Simulation summary

| compound | space group | method | result | measured |
|---|---|---|---|---|
| rhombohedral CaAu₄P₂ | R3̄m, no. 166 | r2SCAN | density ρ 11.09 g/cm^3; nearest-neighbor distance averaged over all atoms 2.625 Å; cell parameter a 4.424 Å; lattice constant c 23.59 Å; Au-site bond distance averaged over the first neighbor shell 2.849 Å | - |
| orthorhombic Cu₂GeTe₃ | Imm2, no. 44 | PBEsol | density ρ 6.146 g/cm^3; nearest-neighbor distance averaged over all atoms 2.546 Å; cell parameter a 4.272 Å; cell parameter along the b axis 12.56 Å; lattice constant c 5.866 Å; average distance from the Te site to its 4 nearest neighbors 2.576 Å | a = 4.212 Å (X-ray powder diffraction, on the paper's own axes); Cu2GeTe3 (phase not stated): density = 6.13 g/cm³ (300 K) |
| tetragonal ScTi₅Ru₂Al₄ | I4mm, no. 107 | r2SCAN | density ρ 5.204 g/cm^3; nearest-neighbor distance averaged over all atoms 2.706 Å; cell parameter a 4.501 Å; lattice constant c 18.73 Å; average nearest-neighbor distance around Sc (CN = 14) 2.936 Å; average nearest-neighbor distance around Ti (CN = 14) 2.918 Å | - |
| monoclinic LaCN₂I | P2₁/m, no. 11 | r2SCAN | density ρ 5.412 g/cm^3; nearest-neighbor distance averaged over all atoms 1.914 Å; cell parameter a 5.505 Å; cell parameter along the b axis 4.180 Å; lattice constant c 8.256 Å; interaxial angle β in the conventional cell 98.88 ° | - |
| trigonal Pb₅HgS₆ | P3̄m1, no. 164 | HSE06 | density ρ 7.750 g/cm^3; nearest-neighbor distance averaged over all atoms 2.932 Å; cell parameter a 4.174 Å; lattice constant c 20.29 Å; average distance from the Hg site to its 6 nearest neighbors 2.815 Å | - |
| trigonal GaIn₃As₃Sb | P3m1, no. 156 | r2SCAN | density ρ 5.502 g/cm^3; nearest-neighbor distance averaged over all atoms 2.605 Å; cell parameter a 4.311 Å; lattice constant c 14.26 Å; average distance from the In site to its 4 nearest neighbors 2.686 Å | - |
| trigonal Ta₃Ti₃CN₂ | P3m1, no. 156 | r2SCAN | density ρ 10.31 g/cm^3; nearest-neighbor distance averaged over all atoms 2.134 Å; cell parameter a 3.043 Å; lattice constant c 14.58 Å; average distance from the Ti site to its 3 nearest neighbors 2.114 Å | - |
| trigonal Mg₃Hg₂ZnS₆ | P3m1, no. 156 | r2SCAN | density ρ 4.359 g/cm^3; nearest-neighbor distance averaged over all atoms 2.449 Å; cell parameter a 4.029 Å; lattice constant c 19.83 Å; average distance from the S site to its 4 nearest neighbors 2.473 Å | - |
| tetragonal Cs₂FeF₅ | P4/mmm, no. 123 | HSE06 | density ρ 3.841 g/cm^3; nearest-neighbor distance averaged over all atoms 2.233 Å; cell parameter a 6.676 Å; lattice constant c 4.041 Å; average distance from the Fe site to its 4 nearest neighbors 1.914 Å | - |
| Zr2Ta2CN | P2/m | PBEsol | density ρ 10.75 g/cm^3; nearest-neighbor distance averaged over all atoms 2.204 Å; cell parameter a 5.074 Å; cell parameter along the b axis 3.167 Å; lattice constant c 5.481 Å; average distance from the Ta site to its 3 nearest neighbors 2.178 Å | - |
| monoclinic CaY₃Au₄Li₄ | Cm, no. 8 | r2SCAN | density ρ 7.446 g/cm^3; nearest-neighbor distance averaged over all atoms 2.738 Å; cell parameter a 8.773 Å; cell parameter along the b axis 7.447 Å; lattice constant c 8.780 Å; interaxial angle β in the conventional cell 119.2 ° | - |
| SrMgGa3 | I-4m2 | r2SCAN | density ρ 4.854 g/cm^3; nearest-neighbor distance averaged over all atoms 2.766 Å; cell parameter a 4.383 Å; lattice constant c 11.44 Å; Ga-site bond distance averaged over the first neighbor shell 2.684 Å | - |